Compound	Symmetry	Theory	Formation energy [eV/atom]	experiment
chalcopyrite ZnGeP2	I-42d	vdW-DF-cx	-0.2	formation enthalpy -0.251 eV/atom
C15 LaPt2	-	HSE06, corrected for spin-orbit coupling	-1.2	-
chalcopyrite AgAlS2	I-42d	DFT (LDA)	-0.8	-
rutile ZnF2	-	r²SCAN+D4	-2.6	formation enthalpy -764.4 kJ/mol (298 K, fluorine bomb calorimetry)
Pb2NbO2(SeO3)2Cl	P21	LAK	-1.7	-
K2CuGa3Se6	C2/c	revPBE+D3	-0.8	-
spinel ZnGa2O4	-	DFT-PBEsol	-1.9	-
KTaO3	Pm-3m	optB88-vdW	-3.0	formation enthalpy -1408 kJ/mol (perovskite, powder, calorimetry)
cubic TaN	-	r²SCAN0	-0.9	TaN (hexagonal): formation enthalpy -251 kJ/mol (298 K)
hexagonal NbB2	-	DFT-PBE	-0.7	formation enthalpy -59 kcal/mol, or -0.853 eV/atom (298 K)
CsIO3	R3m	r²SCAN+D4	-1.1	CsIO3 (phase not stated): formation enthalpy -525.9 kJ/mol (298 K)
lacunar spinel GaV4Se8	F-43m	MS2	-0.8	-